| Compound | Symmetry | Functional | Remark | net magnetic moment μ [Bohr magnetons per atom] | experiment |
|---|---|---|---|---|---|
| hexagonal Tb(OH)3 | P63/m | r2SCAN meta-GGA | 4f moments left out | 0.0 | saturation moment per atom = 1.286 μB (single crystal, along c, saturation magnetization in fields up to 14 kG) |
| Rb2Mn7S8 | C222 | GGA-PBE | - | 0.9 | - |
| Ba2CoO3I | Cmcm | r2SCAN+U+rVV10 | - | 0.0 | - |
| potassium perchlorate | P4_12_12 | r2SCAN meta-GGA | - | 0.0 | - |
| gallane | P2_1/c | r2SCAN+D4 | - | 0.0 | - |
| CaLaNiO4 | I4mm | r2SCAN+rVV10 | the magnetic order is undecided | 0.1 | - |
| Li2VO3 | P-1 | r2SCAN+U | - | 0.0 | - |
| LiZrRuIn | F-43m | r2SCAN meta-GGA | - | 0.0 | - |